We ran PBE0 on a neutral Ga interstitial (Ga(i)) in ordered In0.25Ga0.25Al0.5N (Cm) (32-site supercell) and found that its calculated largest energy gap near the Fermi level is 1.625 eV and its calculated gap between the highest occupied and lowest unoccupied levels is 0.000 eV.

We ran LAK on HfTi3O8 (Amm2) and found that its calculated largest energy gap near the Fermi level is 3.555 eV and its calculated gap between the highest occupied and lowest unoccupied levels is 3.555 eV.

When a neutral Cs-site vacancy (V$_\text{Cs}$) in Cs$_{2}$HgO$_{2}$ (I4/mmm, No. 139) (biaxial ε$_{∥}$ = -2% on (001), 25 atoms/cell) is calculated with DFT-LDA, the calculated largest energy gap near the Fermi level is 2.090 eV and the calculated gap between the highest occupied and lowest unoccupied levels is 0.000 eV.

When N at the O position (N$_\text{O}$) (site 1 of 2) in GeSiO$_{4}$ (C222$_{1}$, No. 20) (doped with 12.5% nitrogen) is calculated with DFT (PBE), the calculated largest energy gap near the Fermi level is 2.560 eV.

Measurements on unstrained SiC (2H, P63mc) find a band gap of 3.3 eV (298 K, indirect, approximate). We ran PBE0@PBE on SiC (R3m, No. 160) (with -1% equibiaxial strain applied parallel to (111)) and found that its calculated largest energy gap near the Fermi level is 2.820 eV and its calculated gap between the highest occupied and lowest unoccupied levels is 2.820 eV.

When a neutral O-site vacancy (V$_\text{O}$) (site 4 of 4) in Y$_{2}$TaNbO$_{8}$ (C2, No. 5) (24-atom host supercell) is calculated with mBJ, the calculated largest energy gap near the Fermi level is 2.830 eV and the calculated gap between the highest occupied and lowest unoccupied levels is 1.537 eV.

Experiment gives Sb2S3 (Pnma) a band gap of 1.7 eV (antimonite). When Sb$_{2}$S$_{3}$ (Pnma, No. 62) is calculated with DFT-LDA, the calculated largest energy gap near the Fermi level is 1.077 eV and the calculated gap between the highest occupied and lowest unoccupied levels is 1.077 eV.

We ran PBE0 on Se at the S position (Se$_\text{S}$) (next to 3 Ti) in TiSnS$_{4}$ (P$\bar{3}$m1, No. 164) (1/16 substitution) and found that its calculated largest energy gap near the Fermi level is 1.723 eV and its calculated gap between the highest occupied and lowest unoccupied levels is 1.723 eV.

When HfZrO$_{4}$ (Pc, No. 7) is calculated with HSE06@PBE, the calculated largest energy gap near the Fermi level is 5.759 eV and the calculated gap between the highest occupied and lowest unoccupied levels is 5.759 eV.

When a two-dimensional crystal of P (at an in-plane biaxial strain of +0.8%) is calculated with HSE06 hybrid DFT, the calculated largest energy gap near the Fermi level is 1.725 eV and the calculated gap between the highest occupied and lowest unoccupied levels is 1.725 eV.

We ran DFT-LDA on P substituting for S (next to 3 Hf) in a sheet of Hf2ZrS6 (1 in 18) and found that its calculated largest energy gap near the Fermi level is 0.729 eV and its calculated gap between the highest occupied and lowest unoccupied levels is 0.000 eV.

We ran GFN1-xTB (tight binding) on a neutral S-site vacancy (V$_\text{S}$) (site 3 of 3) in W$_{2}$S$_{3}$Se (P3m1, No. 156) (24-atom host supercell) and found that its calculated largest energy gap near the Fermi level is 0.205 eV and its calculated gap between the highest occupied and lowest unoccupied levels is 0.205 eV.

We ran r2SCAN meta-GGA on a neutral Hf vacancy (site 2 of 2) in Hf2GeSiO8 (I-4) (24-atom cell) and found that its calculated largest energy gap near the Fermi level is 5.186 eV and its calculated gap between the highest occupied and lowest unoccupied levels is 0.000 eV.

When GaAlO3 (alloy, R-3c) is measured, the band gap is 6.45 eV (film, XPS energy-loss onset). We ran DFT (PBEsol) on GaAlO$_{3}$ (Cm, No. 8) and found that its calculated largest energy gap near the Fermi level is 3.110 eV and its calculated gap between the highest occupied and lowest unoccupied levels is 3.110 eV.

As measured, Mg0.5Zn0.5O (alloy) has a band gap of 4.5 eV (film). When MgZnO$_{2}$ (P3m1, No. 156) is calculated with HSE06 hybrid DFT, the calculated largest energy gap near the Fermi level is 3.018 eV and the calculated gap between the highest occupied and lowest unoccupied levels is 3.018 eV.

When undoped AlAs (F-43m) is measured, the band gap is 2.16 eV (approximate). When Be at the Al position (Be$_\text{Al}$) in zinc-blende AlAs (1/16 substitution) is calculated with DFT (PBEsol), the calculated largest energy gap near the Fermi level is 1.297 eV and the calculated gap between the highest occupied and lowest unoccupied levels is 0.000 eV.